Simulation summary

DFT (PBEsol) gives Pt a volume of 15.0 Å³ per atom. In the lab, Pt (Fm-3m) shows a volume of 15.08 Å³/atom (diffraction).